With AM05, we obtain for a sheet of Cd3ZnCl8 (remark: doubtful) a harmonic mean of the directional hole effective masses of 1.314 m₀.
With PBEsol, we obtain for PbRuO3 (I4/mcm) an average DOS within approximately ±0.2 eV of the Fermi level of 0.630 states/eV per atom, a spin polarization around the Fermi energy of -34.12 % and a highest spin magnetic moment among all atomic sites of 0.895 μB.
Calculations on GeBr4 (P21/c) (+3% biaxial strain in the (001) plane) with r²SCAN+D3(BJ) yield a unit-cell parameter a of 10.44 angstrom, a lattice parameter b of 6.946 angstrom, a unit-cell parameter c of 10.11 angstrom, a mass per unit volume of 3.645 g/cm3, a mean NN distance of 2.282 angstrom and a minimum first-shell distance around Ge of 2.279 angstrom. In experiments on GeBr4 (P21/c), a = 10.183, b = 6.779, c = 10.292 Å (single crystal, 93 K, single-crystal X-ray diffraction, on the paper's own axes).
Calculations on a sheet of NbSe2 with PBE (remark: without LO-TO splitting) yield a highest phonon wavenumber at q = 0 (without LO–TO splitting) of 298 cm⁻¹.
Calculations on monoclinic Al7P4As2Sb (Cm) with PBE yield a harmonic mean of the directional hole effective masses of 0.357 m₀.
With LAK, we obtain for orthorhombic SnCu2Ag (Pmn21) an average DOS within approximately ±0.2 eV of the Fermi level of 0.267 states/eV per atom.
With MACE-MPA-0 (machine-learned potential), we obtain for orthorhombic MgCaF4 (Cmmm) an atomic volume of 14.0 A^3/atom.
Calculations on MgTiO3 (P4mm) with MACE-MPA-0+D3(BJ) (machine-learned potential) (remark: without LO-TO splitting) yield a highest phonon wavenumber at q = 0 (without LO–TO splitting) of 838 cm⁻¹. In experiments on MgTiO3 (R-3), the highest zone-centre phonon is 714 cm⁻¹ (powder, 293 K, Raman spectroscopy).
Calculations on cubic Y2O3 (under biaxial strain of -1% in the (001) plane) with PET-OMAD-S (machine-learned potential) yield a total energy per atom referenced to zero strain of 1.999 meV atom⁻¹ and a half-trace of the in-plane stress tensor (compression negative) of -2.191 GPa.
With optB88-vdW, we obtain for costibite CoSbS (Pmn21) an atomic volume of 17.4 A^3/atom. As measured, it has a volume of 17.15 Å³/atom (diffraction).
With LDA, we obtain for trigonal ReW3S4Se4 (P3m1) (at 4 GPa) an average DOS within approximately ±0.4 eV of the Fermi level of 0.216 states/eV per atom.
With PBE, we obtain for orthorhombic In3PAs2 (Imm2) (remark: doubtful) a G_H of 26.17 GPa, a Young's modulus (Voigt–Reuss–Hill average) of 67.16 GPa, a Poisson's ratio (Voigt–Reuss–Hill average) of 0.283, a calculated Vickers hardness (empirical relation) of 3.952 GPa, a longitudinal sound speed in the polycrystalline material of 4.139 km s⁻¹ and a shear sound speed (polycrystalline) of 2.277 km s⁻¹.
With vdW-DF, we obtain for MgCd2Se3 (P21) (+1% uniaxial strain along [010], other dimensions held) an average electron effective mass of 0.13 m₀.
With LDA, we obtain for zinc-blende GaP (F-43m) (under biaxial strain of +1% in the (110) plane) (remark: doubtful) an average electron effective mass of 0.19 m₀. Experimentally, GaP (F-43m) has an electron mass of 0.25 m_e (n-type, cyclotron mass, B along [100], pulsed-field cyclotron resonance).
Calculations on trigonal AlInN2 (P3m1) with HSE06 yield a computed band gap E_g of 2.05 eV. As measured, Al0.5In0.5N (alloy, wurtzite, P63mc) has an optical gap of 2.56 eV (film, sputtered on sapphire, degenerate n-type 10^20-10^21 cm-3, Burstein-Moss shifted).
Calculations on β-Sc3LaB4O12 with PBE (remark: doubtful: it includes the strain energy of another functional's geometry) yield an E_f of -3.10 eV/atom.
Calculations on trigonal Zn2Cd3MgS6 (P3m1) with PBE yield an E_f of -0.82 eV/atom.
With PBEsol, we obtain for orthorhombic In2Ag9Au (Cmmm) (uniaxial [100] strain of +1.6%) an average DOS within approximately ±0.4 eV of the Fermi level of 0.294 states/eV per atom and a uniaxial stress σ (positive in tension) of 1.554 GPa.
With PW91, we obtain for Li3Zn (Fm-3m) (on the lattice of Li3Au) a bulk elastic modulus of 29 GPa.
Calculations on C40 TaGe2 (uniaxial [0001] strain of +1.5%) with PBEsol (remark: doubtful) yield a total energy per atom referenced to zero strain of 4.308 meV atom⁻¹.
Calculations on tetragonal TiNbPb2O6 (P4/mmm) (under biaxial strain of +2.4% in the (110) plane) with LDA yield a half-trace of the in-plane stress tensor (compression negative) of 6.705 GPa.
Calculations on monoclinic TaZr2TiSe8 (C2/m) (under biaxial strain of -1.5% in the (100) plane) with PBE+D3(BJ) yield an atomic volume of 21.9 A^3/atom.
Calculations on tetragonal Al3NiIrRu (P4mm) with MACE-MPA-0 (machine-learned potential) yield an E_f of -0.78 eV/atom.
Calculations on rhombohedral Al2Sc3N5 (R-3m) (uniaxial [11-20] strain of -0.75%) with PBE yield a mean transverse normal strain of 0.170 %.
Calculations on monoclinic Sn4AsF4Cl (Cm) with HSE06@PBE yield a computed minimum direct energy gap of 1.037 eV.
Calculations on orthorhombic Ba2Si3Ge (Imm2) (uniaxial [010] strain of -1.5%) with optB88-vdW yield an average DOS within approximately ±0.2 eV of the Fermi level of 0.324 states/eV per atom, a total energy per atom referenced to zero strain of 1.031 meV atom⁻¹ and a uniaxial stress σ (positive in tension) of -0.825 GPa.
With PBEsol, we obtain for CaGa2PbO6 (R-3) (at 3 GPa) a computed band gap E_g of 2.30 eV.
With LDA, we obtain for TaW (Cmmm) an average DOS within approximately ±0.2 eV of the Fermi level of 0.668 states/eV per atom, an average v_F of 7.023 10⁵ m/s, a G_H of 92.19 GPa, a Young's modulus (Voigt–Reuss–Hill average) of 249.2 GPa, a Poisson's ratio (Voigt–Reuss–Hill average) of 0.352 and a longitudinal sound speed in the polycrystalline material of 4.640 km s⁻¹.
Calculations on monoclinic Ge2SSe (P21/m) (uniaxial [100] strain of -0.8%) with PW91 yield a harmonic mean of the directional hole effective masses of 0.449 m₀.
Calculations on hexagonal InTaS2 (P-6m2) (uniaxial [1-100] strain of +1.5%) with AM05 yield an average DOS within approximately ±0.2 eV of the Fermi level of 0.315 states/eV per atom and an average v_F of 5.099 10⁵ m/s.
With LDA, we obtain for SiGe2N4 (P21/m) (+2% biaxial strain in the (010) plane) (remark: doubtful) a harmonic mean of the directional hole effective masses of 6.775 m₀.
With PBEsol+U, we obtain for hexagonal ZnO (P63/mmc) (remark: doubtful: it includes the strain energy of another functional's geometry) a relative energy vs. the wurtzite polymorph of 287.7 meV atom⁻¹.